First-principles data

Q: What does DFT-r2SCAN give for hexagonal YNaO₂ in P6₃/mmc (+1% axial strain in the [112̄0] direction)?
A: The volume per atom is 14.1 Å³ per atom.
As measured, unstrained YNaO2 (C2/c) has a volume of 13.62 Å³/atom (diffraction).

Q: What does DFT-HSE06 give for YScSb in P4/nmm?
A: The bulk modulus B is 75 GPa.

Q: What does EAM (force field) give for monoclinic Au₂Cu in C2/m (with the lattice vectors of PdAu₂)?
A: The lowest optical phonon frequency at Γ (imaginary shown as negative) is 55.31 cm^-1.

Q: What does non-SCC DFTB (tight binding) give for trigonal SiC in P3m1 (remark: without LO-TO splitting)?
A: The highest optical phonon frequency at Γ is 803 cm^-1.
When SiC (3-layer polytype, F-43m) is measured, the highest zone-centre phonon is 795 cm⁻¹ (Raman).